DFT-r2SCAN predicts that Hf2TaFe5B2 (P4/mbm) has a magnetic moment per atom of 0.11 μB per atom.
DFT-r2SCAN predicts that Y3ZnC (Pnma) has an avg. Bader vol. (Y) of 17.9 Å³, an avg. Bader vol. (Zn) of 39.2 Å³ and an avg. Bader vol. (C) of 20.6 Å³.
r2SCAN+U gives Ni3OF5 (Pmn2_1) a maximum integrated spin magnetization within an atomic sphere of 1.79 μB and an energy difference E_non-AM − E_AM between the most stable non-altermagnetic and altermagnetic orders of -3.7 meV per magnetic atom.
DFT-r2SCAN predicts that Rb3NiO2 (P41212) has a compression modulus of 24 GPa.
DFT-r2SCAN predicts that YCo2NiGa4 (R-3m) has a compression modulus of 111 GPa.
r2SCAN+rVV10 predicts that C12H10CuN12 (P-1) has a saturation magnetization of 0.032 T.
DFT-r2SCAN predicts that ScIrSi (P-62m) has an orbital-resolved DOS at E_F for Sc 3d (eV⁻¹ per Sc atom) of 0.31, an orbital-resolved DOS at E_F for Ir 5d (eV⁻¹ per Ir atom) of 0.25 and an orbital-resolved DOS at E_F for Si 3p (eV⁻¹ per Si atom) of 0.14.
r2SCAN+rVV10 gives C4H3BrN2 (P2_1/c) a cell volume per atom of 11.9 Å³/atom. Measurements on it find a volume of 12.61 Å³/atom (193 K, diffraction).
DFT-r2SCAN gives Ni2HfGa (P6_3/mmc) an absorptive part of the interband relative permittivity at 3 eV of 14 and an absorptive part of the interband relative permittivity at 5 eV of 10.
DFT-r2SCAN predicts that LaMg2PtSi (I4mm) has a Mg quadrupolar coupling constant C_Q (absolute value) of 4.51 MHz, a position of the highest-frequency peak in the magnesium NQR spectrum of 1.34 MHz, a silicon electric field gradient (V_zz) of 0.94 ×10²¹ V/m² and a Si-site field-gradient asymmetry parameter of 0.00.
DFT-r2SCAN gives Ba3Y2F12 (P4/mbm) a shear modulus G of 22.9 GPa, an elastic modulus of 61.0 GPa, a transverse contraction ratio of 0.33, a ρ of 5.09 g/cm³, a bulk modulus of elasticity of 60.4 GPa and a universal anisotropic index of 0.12.
r2SCAN+rVV10 shifted to the HSE06 gap gives SrThP2 (R-3m) a n_⊥c (λ = 589 nm) of 3.48 and a n_c(589 nm) of 3.04.